Computed values

MgSn5O6 (No. 99), (001) plane strained biaxially by +3%, remaining dimensions unchanged / rev-vdW-DF2 / calculated direct gap E_g,dir 1.532 eV
corundum-type indium oxide (No. 167), +1.2% equibiaxial strain in (0001) / PBEsol / calculated direct gap E_g,dir 0.932 eV [measured: unstrained In2O3 (Ia-3): band gap 2.89 eV]
Sn3Ge3N8 (No. 6), -3% equibiaxial strain in (001) / PBE0@PBE / calculated direct gap E_g,dir 2.757 eV
MgZn3O4 (No. 156), (0001) plane strained biaxially by +3%, remaining dimensions unchanged / HSE06@PBE / calculated direct gap E_g,dir 2.672 eV [measured: MgZn3O4 (alloy, P63mc): band gap 3.83 eV (film, optical absorption)]